hafnium zirconate (HfZrO4) (Pc), +0.8% axial strain in the [010] direction by GGA-PBEsol => atomic volume 11.1 Å3/atom
α-mercury diiodide (P42/nmc), -2.4% (001) biaxial strain by PET-OMAD-S+D3(BJ) (machine-learned potential) => atomic volume 36.0 Å3/atom [lab value: unstrained HgI2 (P42/nmc): volume 39.46 Å³/atom (diffraction)]
YSc3In3N7 (I4mm) by PET-OMat-S (machine-learned potential) => atomic volume 12.7 Å3/atom
GeCSi6 (Cm) by r²SCAN => atomic volume 18.1 Å3/atom
InGaS3 (Cm) by PET-MAD-S 1.6 (machine-learned potential) (remark: doubtful: it relaxed to a cell whose proportions differ from the given one's by over 8%) => atomic volume 21.8 Å3/atom
MnFe3 (Pmm2), -0.8% (010) biaxial strain by PW91 => atomic volume 10.2 Å3/atom
LiLaMgP2 (Pmmm) by GGA-PBE => atomic volume 19.3 Å3/atom
MgLaYO4 (I4mm) by MACE-MPA-0 (machine-learned potential) => atomic volume 13.1 Å3/atom
ReSnS2Te2 (Imm2) by LAK => atomic volume 29.5 Å3/atom
AuIn2Sn2 (Aea2), +4.5% (001) biaxial strain by MACE-MPA-0 (machine-learned potential) => atomic volume 26.5 Å3/atom
alpha-gallium sesquioxide (R-3c), -1.5% (0001) biaxial strain by GGA-PBEsol => atomic volume 9.6 Å3/atom [lab value: unstrained Ga2O3 (C2/m): volume 10.44 Å³/atom (273 K, diffraction)]
cubic lanthanum aluminium oxide (Pm-3m), -1.5% axial strain in the [110] direction by PET-OMAD-S (machine-learned potential) => atomic volume 10.8 Å3/atom [lab value: unstrained LaAlO3 (Pm-3m): volume 11.11 Å³/atom (diffraction)]